* BiO₆SbSr₂ in R3̄, #148: HSE06+BSE BSE refractive index at 589 nm 2.334
* GeNaSb in P6₃mc, #186: r2SCAN meta-GGA (remark: doubtful: the gap is so narrow that the bands may be inverted) CBM effective mass 0.24 m_0
* ordered AlP₀.₅As₀.₅ in R3m, #160, (0001) biaxial strain, ε∥ = +2.25%, ε⊥ = 0: HSE06 hybrid DFT calculated lowest direct bandgap 2.721 eV
* MgSe₂TeZn₂ in Cm, #8: HSE06 hybrid DFT lattice parameter a 7.245 Å, cell length b 4.186 Å, lattice constant c 10.40 Å, density ρ 4.640 g/cm3, mean nearest-neighbor separation 2.535 Å, average distance between Zn and its 4 nearest neighbours 2.538 Å
* Mo-Pt-Cu compound MoPt₃Cu₂ in P4/mmm, #123: DFT (PBEsol) DOS within ~0.2 eV of EF 0.594 states/eV per atom, G_VRH 104.6 GPa, E_Hill 274.5 GPa, single-crystal elastic constant C11 419.8 GPa, single-crystal elastic constant C12 135.3 GPa, single-crystal elastic constant C13 199.0 GPa
* Ta-Nb-V-W compound TaNbVW in F4̄3m, #216: mBEEF DOS within ~0.2 eV of EF 1.132 states/eV per atom, average vF 5.208 10⁵ m/s
* HfZrSi in Ima2: r2SCAN meta-GGA volume 19 Å^3/atom
* Cl₄Ga₃O₄Tl in Fmm2, #42: rVV10 (remark: doubtful: the cell and its end members may not have kept one structure) ΔE_mix vs. Pmmn TlOCl and Pmmn GaOCl 29.91 meV atom⁻¹
* Zr3TiNb2N6 in C2/m: SevenNet-0 (machine-learned potential) G_VRH 94.45 GPa, E_Hill 255.5 GPa, maximum zone-centre vibrational frequency of the computational cell 486.8 cm-1, ΔE_mix vs. P4/mmm ZrNbN₂ and P4/mmm ZrTiN₂ -21.16 meV atom⁻¹, ν_VRH 0.353, longitudinal sound velocity vl (polycrystalline) 7.647 km s⁻¹
* ordered K₀.₂₅Na₀.₂₅Li₀.₅BeSb₀.₇₅P₀.₂₅ in Cm, #8: PET-OMAD-S (machine-learned potential) enthalpy of formation -0.3 eV per atom
* Ir-Cu compound Ir₃Cu in P4/mmm, #123: r²SCAN+SOC DOS within ~0.2 eV of EF 0.693 states/eV per atom, average vF 4.874 10⁵ m/s
* Pt-Ni-Ag-Al compound PtNiAgAl₃ in P4mm, #99: HSE06 hybrid DFT (remark: without LO-TO splitting) highest optical phonon frequency at Γ 370 cm-1
* alpha-P₂Zn in P4₃2₁2, #96, under uniaxial strain of -2.25% in the [001] direction: DFT (PBEsol) (remark: doubtful) static k value 11; vs lab value: unstrained P2Zn (P21/c): static permittivity 10.1 (along b)
* fluorite CeO₂, +2.4% uniaxial deformation along [110], cell otherwise fixed: PET-OMat-S (machine-learned potential) ΔE vs. the undeformed cell 6.002 meV atom⁻¹, uniaxial stress (+ tensile, − compressive) 5.681 GPa
* ordered W₀.₅Mo₀.₅S₂ in P6̄m2, #187, under uniaxial strain of -1% in the [112̄0] direction: r²SCAN+D3(BJ) volume 18 Å^3/atom
* In₇P₆Sb in R3m, #160: PET-OMAD-S (machine-learned potential) bulk modulus K 60 GPa